LDA predicts that V2C (#162) has a volume per atom of 10.4 Å³/atom. Measurements on V2C (Pbcn) find a volume of 10.99 Å³/atom (diffraction).